DFT results

With DFT (r2SCAN), we obtain for tetragonal Zn₂CdCa₂Te₅ (space group I4̄m2) a computed direct gap Eg,dir of 1.698 eV.
Calculations on stannite SnHgCu₂Te₄ with hybrid DFT (HSE06) yield a computed direct gap Eg,dir of 0.437 eV.
With GW (G0W0@r2SCAN), we obtain for HfTi4S10 (space group C2/m) (-0.8% biaxial strain in the (001) plane) (remark: doubtful) a computed direct gap Eg,dir of 1.004 eV.
With rVV10, we obtain for rhombohedral ZrTeHBr (space group R3m) (on the lattice of ZrTeHI) a computed direct gap Eg,dir of 1.714 eV.
With B3LYP, we obtain for trigonal SnS (space group P3m1) (+0.75% biaxial strain in the (0001) plane) a computed direct gap Eg,dir of 2.245 eV. Measurements on unstrained SnS (orthorhombic puckered-layer (Pmcn), Pnma) find a smallest direct gap of 1.28 eV (300 K, polarized reflection/transmission).
Calculations on monoclinic CaSrGe₂Se₄ (space group P2/m) (-2.4% biaxial strain in the (001) plane) with r2SCAN+rVV10 yield a computed direct gap Eg,dir of 1.709 eV.
With hybrid DFT (HSE06), we obtain for trigonal Zn₅Cd₃S₈ (space group P3m1) (on the lattice of Mg3Zn5S8) a computed direct gap Eg,dir of 2.601 eV.
With DD-r2SCANH, we obtain for Na2LiRhCl6 (space group R3) a computed direct gap Eg,dir of 5.580 eV.
With WC, we obtain for half-Heusler PtScSb a computed direct gap Eg,dir of 0.683 eV.
With hybrid DFT (HSE06), we obtain for tetragonal CuBiSeO (space group P4/nmm) (+0.75% biaxial strain in the (001) plane) a computed direct gap Eg,dir of 1.310 eV.
With hybrid DFT (HSE06), we obtain for tetragonal Rb₂AsI₅ (space group I4mm) a computed direct gap Eg,dir of 2.852 eV.
Calculations on Li2Be2PAs (space group P-6m2) with rSCAN yield a computed direct gap Eg,dir of 2.142 eV.
Calculations on triclinic Au₂BaSiTe₃Se (space group P1) (-0.8% uniaxial strain along [100]) with GW (G0W0@HSE06) yield a computed direct gap Eg,dir of 1.596 eV.
Calculations on SrCa5O6 (space group C2/m) with hybrid DFT (HSE06) yield a computed direct gap Eg,dir of 5.481 eV.
With rVV10, we obtain for monoclinic LuHTeSe (space group Pm) (on the lattice of YHTeSe) a computed direct gap Eg,dir of 1.336 eV.
Calculations on BeZnSe2 (space group Pmn21) with DD-r2SCANH yield a computed direct gap Eg,dir of 3.775 eV.